{"formula": "hexagonal Sc5C3N", "sg": "P63mc, #186", "xc": "r2SCAN", "E_form [eV per atom]": -0.85}
{"formula": "rhombohedral lanthanum sulfofluoride", "sg": "R-3m, #166", "xc": "r2SCAN", "length of lattice vector a [Å]": 4.284, "c lattice constant [Å]": 26.45, "density [g/cm^3]": 4.502, "average nearest-neighbor distance [Å]": 2.689, "experimental value": "LaSF (tetragonal PbFCl type, P4/nmm): density 5.581 g/cm³ (X-ray density)"}
{"formula": "delafossite copper indium oxide", "sg": "R-3m, #166", "case": "strained +3.6% in shear between [0001] and [1-100]", "xc": "HSE06", "lowest optical phonon frequency at Γ (imaginary shown as negative) [1/cm]": 124.7}
{"formula": "Ag2ZnSiS2TeSe", "sg": "Cm", "xc": "HSE06", "theoretical electronic band gap [eV]": 1.18}
{"formula": "rhombohedral Zn5S2Se2Te", "sg": "R3m, #160", "case": "+3% (10-10) biaxial strain", "xc": "r2SCAN", "remark": "without LO-TO splitting", "highest Γ-point phonon frequency [1/cm]": 311}
{"formula": "tetragonal Rb2NaZrOF5", "sg": "I4mm, #107", "xc": "PBEsol", "Hill-averaged shear modulus GH [GPa]": 22.14, "isotropic Young's modulus in the Voigt–Reuss–Hill (VRH) scheme [GPa]": 55.83, "stiffness matrix element C11 [GPa]": 66.49, "stiffness matrix element C12 [GPa]": 28.76, "stiffness matrix element C13 [GPa]": 23.72}
{"formula": "hexagonal Ni3Ge", "sg": "P63/mmc, #194", "case": "ε_[1-100] = +1.2%, uniaxial", "xc": "r2SCAN", "length of lattice vector a [Å]": 5.063, "c lattice constant [Å]": 4.027, "density [g/cm^3]": 9.314, "average nearest-neighbor distance [Å]": 2.483, "d_min(Ni–first shell) [Å]": 2.481, "distance from nickel to the furthest atom in its first coordination sphere [Å]": 2.537}
{"formula": "rhombohedral VCo3Si4", "sg": "R3, #146", "xc": "LDA", "theoretical electronic band gap [eV]": 0.00}
{"formula": "monoclinic MgZn3TeSe3", "sg": "Pm, #6", "xc": "PET-MAD-S 1.6 (machine-learned potential)", "incompressibility [GPa]": 53}
{"formula": "monoclinic Na2ScPS4", "sg": "P2/m, #10", "xc": "AK13", "average high-frequency dielectric constant": 7.154, "static refractive index n(0) averaged over directions": 2.675}
{"formula": "NaBSiS4", "sg": "I-4", "xc": "PBEsol", "static refractive index n(0) averaged over directions": 2.256, "Δn (ne − no)": -0.023}
{"formula": "CsRbV2N4", "sg": "F-43m", "xc": "PBEsol+SOC", "cell volume per atom [A^3/atom]": 17.6}
{"formula": "tetragonal CaLa2Ga3", "sg": "P4/mmm, #123", "case": "ε_[001] = -1.2%, uniaxial", "xc": "r2SCAN", "length of lattice vector a [Å]": 3.729, "c lattice constant [Å]": 11.20, "density [g/cm^3]": 5.620, "average nearest-neighbor distance [Å]": 3.210, "d_min(Ca–first shell) [Å]": 3.151, "distance from calcium to the furthest atom in its first coordination sphere [Å]": 3.151}
{"formula": "hexagonal TiRhPt", "sg": "P63/mmc, #194", "xc": "r2SCAN", "ρλ figure of merit for c-axis transport [10⁻¹⁶ Ω m²]": 8.620}
{"formula": "tetragonal cadmium diarsenide", "sg": "I4122, #98", "case": "ε_[110] = -1.5%, uniaxial", "xc": "r2SCAN", "remark": "without LO-TO splitting", "highest Γ-point phonon frequency [1/cm]": 257}
{"formula": "hexagonal CaAuP", "sg": "P63/mmc, #194", "xc": "PBEsol", "cell volume per atom [A^3/atom]": 20.3, "experimental value": "volume 20.47 Å³/atom (diffraction)"}